Q: What does r²SCAN give for tetragonal Nb1 O6 Sr2 Zr1 in P4/mmm, #123 (relaxed from P4/mmm)?
A: The formation enthalpy is -3.3 eV atom⁻¹.

Task: estimate the PBE result for rhombohedral perovskite lanthanum aluminate (remark: doubtful: it includes the strain energy of another functional's geometry).
Answer: energy relative to the I4/mcm phase -0.54 meV/atom

Q: What does PBE give for CsCl-type NiGa?
A: The formation enthalpy is -0.4 eV atom⁻¹.
Experimentally, NiGa (Pm-3m) has a formation enthalpy of -89.81 kJ/mol (powder, 298 K, direct synthesis calorimetry).

Task: estimate the PBEsol result for Fe2ZrSi2 in I4/mmm (+2.4% biaxial strain in the (001) plane, other dimensions held).
Answer: density of electronic states g(E) within roughly 0.2 eV on either side of the Fermi level 0.732 states/eV per atom, E<sub>strained</sub> − E<sub>unstrained</sub> 18.91 meV/atom and average in-plane normal stress (+ tensile, − compressive) 9.248 GPa

Task: estimate the SevenNet-0 (machine-learned potential) result for tetragonal silver selenide (Ag<sub>2</sub>Se) in I4/mmm, #139 (remark: doubtful).
Answer: volume 22 Å3/atom
In the lab, Ag2Se (P212121) shows a volume of 19.86 Å³/atom (290 K, diffraction).

Q: What does PBE0 give for Sn5Si3 in P-43m?
A: The theoretical direct band gap is 1.046 eV.

Q: What does LDA give for AgPbN in P63mc (remark: doubtful)?
A: The density of electronic states g(E) within roughly 0.2 eV on either side of the Fermi level is 0.126 states/eV per atom.

Task: estimate the MACE-MPA-0 (machine-learned potential) result for hexagonal Ga1 Mn6 Sn1 in P-6m2, #187.
Answer: volume 13 Å3/atom

Q: What does PET-OMat-S (machine-learned potential) give for monoclinic Br3 Cu1 In1 in P2<sub>1</sub>/c, #14 (remark: without LO-TO splitting)?
A: The highest Γ-point phonon frequency is 214 cm^-1.

Q: What does PBEsol give for Ru7Ni3 in Amm2?
A: The density of electronic states g(E) within roughly 0.2 eV on either side of the Fermi level is 1.157 states/eV per atom.

Q: What does r2SCAN+D3(BJ) give for wurtzite AlAs in P63mc?
A: The volume is 23 Å3/atom.
When AlAs (F-43m) is measured, the volume is 22.67 Å³/atom (diffraction).

Q: What does PBEsol give for rhombohedral Mg1 O2 Zn1 in R-3m, #166 (-1% strain applied along the [1-100] axis)?
A: The lattice constant c is 14.65 Å, the mass per unit volume is 5.319 g/cc, the average nearest-neighbor distance ⟨d<sub>NN</sub>⟩ is 2.096 Å, the shortest bond length from O to its first coordination sphere is 2.088 Å, the longest O–neighbour distance in the first coordination sphere is 2.147 Å and the mean lateral strain ε<sub>lat</sub> is 0.276 %.

Q: What does SCAN give for AuMnSb in I-4m2?
A: The theoretical band gap E<sub>g</sub> is 0.0 eV.

Q: What does PBE give for tetragonal Al8 Cu4 Y1 in I4/mmm, #139 ((100) biaxial strain, ε = +2%)?
A: The theoretical band gap E<sub>g</sub> is 0.0 eV.

Q: What does r²SCAN give for monoclinic Co1 Ni2 Ru1 Si8 in P2/m, #10?
A: The volume is 13 Å3/atom.

Q: What does r²SCAN give for orthorhombic Na2 O4 Pb1 Zn1 in C222<sub>1</sub>, #20?
A: The effective mass of electrons is 0.34 m0.

Q: What does LAK give for hexagonal Hf1 N2 W1 in P-6m2, #187 ((0001) biaxial strain, ε = +3%)?
A: The theoretical band gap E<sub>g</sub> is 0.0 eV.

Q: What does PBEsol give for yuanjiangite (AuSn) (+1% strain applied along the [11-20] axis)?
A: The theoretical band gap E<sub>g</sub> is 0.0 eV.
In the lab, unstrained AuSn (B8_1, P63/mmc) shows a band gap of 0 eV (a metal, no gap).

Task: estimate the LDA result for InS in R3m.
Answer: theoretical direct band gap 0.607 eV
In the lab, InS (Pnnm) shows a smallest direct gap of 2.45 eV (single crystal, 290 K, electroreflectance).

Q: What does LDA give for tetragonal Al1 In1 Mn2 Sn2 in P4mm, #99 (ferromagnetic (100) planes stacked antiferromagnetically)?
A: The magnetic moment is 0.0 μ_B/atom.

Task: estimate the r²SCAN result for orthorhombic magnesium cobaltite (MgCo<sub>2</sub>O<sub>4</sub>) in Pmmn, #59 ((100) in-plane biaxial strain of -3.6%, no out-of-plane cell relaxation).
Answer: average nearest-neighbor distance ⟨d<sub>NN</sub>⟩ 1.880 Å, shortest bond length from Mg to its first coordination sphere 1.977 Å and longest Mg–neighbour distance in the first coordination sphere 2.109 Å

Task: estimate the PET-OMAD-S (machine-learned potential) result for orthorhombic Hf1 N8 Nb7 in Cmmm, #65.
Answer: volume 11 Å3/atom

Q: What does HSE06@PBE give for MgZnHf2O6 in R3?
A: The theoretical band gap E<sub>g</sub> is 6.3 eV.

Q: What does mBJ give for Cu2ZnSnSe4 in I-42m?
A: The theoretical direct band gap is 0.201 eV.
When Cu2ZnSnSe4 (tetragonal (kesterite or stannite), I-4) is measured, the band gap is 0.93 eV (300 K, spectroscopic ellipsometry).

Task: estimate the PBE result for tetragonal Si3 Sn1 in P-4m2, #115.
Answer: lowest zone-center optical phonon frequency (negative if imaginary) 97.99 cm^-1

Q: What does PBE give for trigonal Cd2 Hg2 S3 Se1 in P3m1, #156 (remark: without LO-TO splitting)?
A: The highest Γ-point phonon frequency is 270 cm^-1.

Task: estimate the PBE result for tetragonal Hf1 O8 Si1 Zr2 in I-4, #82 (lattice parameters set to HfZr<sub>2</sub>TiO<sub>8</sub> values).
Answer: theoretical direct band gap 3.961 eV

Q: What does HSE06 give for GaAl5N6 in P3m1?
A: The theoretical direct band gap is 4.824 eV.

Task: estimate the PBEsol result for hexagonal Ag1 Co1 in P-6m2, #187.
Answer: formation enthalpy 0.5 eV atom⁻¹

Q: What does PBE give for monoclinic La1 Nb2 O8 Y1 in C2, #5?
A: The lowest zone-center optical phonon frequency (negative if imaginary) is 96.59 cm^-1.

Q: What does PBE give for Fe2PtCo in I4/mmm (on the lattice of Fe2PtPd)?
A: The magnetic moment is 1.9 μ_B/atom.

Task: estimate the r²SCAN result for Sc3GaC in Pm-3m (remark: doubtful).
Answer: density of electronic states g(E) within roughly 0.2 eV on either side of the Fermi level 0.106 states/eV per atom